Computed values

| Formula | Symmetry | Case | experiment | Functional | Calculated band gap [eV] |
|---|---|---|---|---|---|
| Ni₂CuPb | I4/mmm | - | - | GGA-PBEsol | 0.00 |
| MoPt₂Co | P4/mmm | - | - | DFT-LDA | 0.00 |
| ordered RbIn₀.₅Ga₀.₅H₂ | Amm2 | lattice parameters set to K₂InGaH₄ values | - | HSE | 1.76 |
| Cu₃S₂ | R32 | lattice parameters set to Pd₃S₂ values | - | rSCAN | 0.00 |
| ordered PbCdS₁.₅Se₀.₅ | R-3m | - | - | DD-RSH-CAM+SOC | 0.79 |
| PbCdSn2Se4 | Pmmm | +2.25% shear strain between [100] and [010] | - | DFT-LDA | 0.00 |
| Ca₂CdIBr₅ | Cm | +1.2% [010] uniaxial strain | - | r2SCANh+SOC | 3.75 |
| β-MoB | - | biaxially strained by -0.5% in the (010) plane | unstrained MoB (β, Cmcm): band gap 0 eV (metallic, no gap) | HSE | 0.00 |
| B2NP | Pmn21 | +3.6% shear strain between [100] and [010] | - | r²SCAN | 0.42 |
| CdHg₂S₂Se | R3m | - | - | M06-SX | 0.77 |
| tetragonal zircon BiVO4 | I41/amd | - | - | mBEEF | 2.87 |
| ScTiZr₆Cu₄ | I4mm | biaxially strained by -2.4% in the (001) plane | - | r2SCAN+SOC | 0.00 |
| Ti4CO | P2/m | - | - | HSEsol | 0.00 |
| La₃Zn₂Ga | P4/mmm | - | - | HSE | 0.00 |
| ordered LiTlS₀.₅Te₁.₅ | C2 | (001)-plane biaxial strain: +1%, cell clamped out of plane | - | DD-r2SCANH+SOC | 1.36 |
| AlBN2 | P-4m2 | +0.75% biaxial strain in the (110) plane | - | BLYP | 3.37 |
| Pt₂AgZn | Pmmm | - | - | r²SCAN | 0.00 |
| Hf₂S | P6₃/mmc | (10-10)-plane biaxial strain: +2.4%, cell clamped out of plane | - | HSE12s+SOC | 0.00 |
| Bi2Se5 | C2/m | - | - | HSE06+D3(BJ) | 0.00 |
| RuSn₂ | I4/mcm | biaxially strained by -2% in the (110) plane | - | optB88-vdW | 0.00 |
| RbIrS₂ | R-3m | - | - | HSEsol | 0.00 |
| CGe₂Pb₄Si | I-42m | - | - | r²SCAN | 0.00 |
| Sr₂Ge | Fm-3m | -1.5% [111] uniaxial strain | - | HSE | 0.73 |
| α-ZnP2 | P43212 | - | band gap 2.21 eV (optical spectra) | HSE | 2.20 |
| Sc₂InN₃ | P-3m1 | P = 2 GPa | - | HSE | 2.10 |
| Rb2MnI4 | I4/mmm | - | - | M06-SX | 4.01 |
| Tl₂ZnGeS₄ | I-42m | - | - | TPSSh | 1.32 |
| BeAl₂Te₃Se | P1 | -1.5% [100] uniaxial strain | - | HISS | 2.69 |
| Sr5MgS6 | C2/m | +2.4% uniaxial strain along [010], other dimensions held | - | DD-r2SCANH | 4.34 |
| YAg2Zn2 | I4/mmm | +2.4% biaxial strain in the (110) plane, other dimensions held | - | r²SCAN | 0.00 |
| Ag3Cu | P63/mmc | - | - | r2SCAN+rVV10 | 0.00 |
| ordered ZnS₀.₂₅Se₀.₇₅ | P3m1 | biaxially strained by -1% in the (0001) plane | - | evGW@r2SCAN | 3.09 |